When Cs<sub>2</sub>TaOF<sub>5</sub> in I4mm, tetragonal is calculated with r2SCAN+rVV10, the net magnetic moment is 0.00 μB/atom. We ran r2SCAN+rVV10 on NaNbCl<sub>6</sub> in P2<sub>1</sub>, monoclinic and found that its net magnetic moment is 0.00 μB/atom. We ran r2SCAN+U+rVV10 on Bi<sub>2</sub>MnGaO<sub>6</sub> in P1, triclinic and found that its formation energy is -1.72 eV/atom. We ran r2SCAN on pyrite-type IrO<sub>2</sub> and found that its volume is 9.7 Å³/atom. Experiment gives IrO2 (P42/mnm) a volume of 10.68 Å³/atom (diffraction). We ran r2SCAN on MoOs<sub>5</sub>Si<sub>4</sub> in P4/mmm, tetragonal and found that its volume is 13.1 Å³/atom. When Ca<sub>2</sub>Cl<sub>3</sub> in P6<sub>3</sub>mc, hexagonal is calculated with r2SCAN+rVV10, the calculated least direct gap is 1.19 eV. We ran r2SCAN on Cs<sub>4</sub>Ni<sub>2</sub>Co<sub>2</sub>O<sub>9</sub> in P-3m1, trigonal and found that its volume is 21.2 Å³/atom. When Pb<sub>2</sub>PdCl<sub>6</sub> in P-1, triclinic is calculated with HSE06, the calculated band gap is 2.73 eV. We ran r2SCAN on ScZrS<sub>2</sub> in P6<sub>3</sub>/mmc, hexagonal (NM calculation) and found that its density is 4.65 g/cm³, its cohesive energy is 5.83 eV/atom and its states at Fermi level is 0.53 per eV per atom. When ThNF in R-3m, rhombohedral is calculated with r2SCAN, the net magnetic moment is 0.00 μB/atom. When BeNbBr<sub>6</sub> in P1, triclinic is calculated with r2SCAN+rVV10, the net magnetic moment is 0.00 μB/atom. We ran r2SCAN+U on V<sub>7</sub>O<sub>15</sub> in C2/m, monoclinic (remark: the magnetic order is undecided) and found that its net magnetic moment is 0.23 μB/atom. We ran HSE06 on Y<sub>4</sub>AsP<sub>3</sub> in C2/m, monoclinic and found that its calculated band gap is 0.00 eV. We ran PBEsol on LiRh<sub>2</sub>Al in Fm-3m, cubic and found that its calculated band gap is 0.00 eV. When Zn<sub>3</sub>FeScO<sub>6</sub> in R3m, rhombohedral is calculated with r2SCAN+U, the largest atomic moment is 3.77 μB, the magnetisation is 0.00 T and the lead of parallel spins over the best other order is -225 meV per magnetic atom. We ran r2SCAN+U on ZnCrF<sub>6</sub> in R-3, rhombohedral and found that its density is 4.02 g/cm³ and its energy above competing phases is -33 meV/atom. We ran r2SCAN on Ti2MoGe6 in C222 and found that its volume is 15.5 Å³/atom. We ran r2SCAN on Ca3Ga2As4 in C2/c and found that its formation energy is -1.03 eV/atom. When Mn<sub>4</sub>P<sub>2</sub>Se in R3m, rhombohedral is calculated with r2SCAN+rVV10, the largest atomic moment is 4.12 μB, the magnetisation is 0.00 T, the size of the spin polarisation at Fermi level is 75 % and the lead of parallel spins over the best other order is -230 meV per magnetic atom. We ran r2SCAN on Ta<sub>2</sub>CN in R-3m, rhombohedral and found that its bulk modulus is 328 GPa. When La<sub>3</sub>Au<sub>3</sub>Bi<sub>4</sub> in I-43d, cubic is calculated with PBE, the density is 10.76 g/cm³, the energy above competing phases is -67 meV/atom and the cohesive energy is 4.03 eV/atom. When Rb2KAu7 in P-3m1 is calculated with r2SCAN, the formation energy is -0.29 eV/atom. When Ce2ThBr10 in I4/mmm is calculated with r2SCAN+U, the formation energy is -2.08 eV/atom. We ran PBE on BeB<sub>2</sub> in P6<sub>3</sub>/mmc, hexagonal and found that its formation energy is 0.12 eV/atom. As measured, BeB2 (phase not stated) has a formation enthalpy of -15.5 kcal/mol, or -0.224 eV/atom (298 K).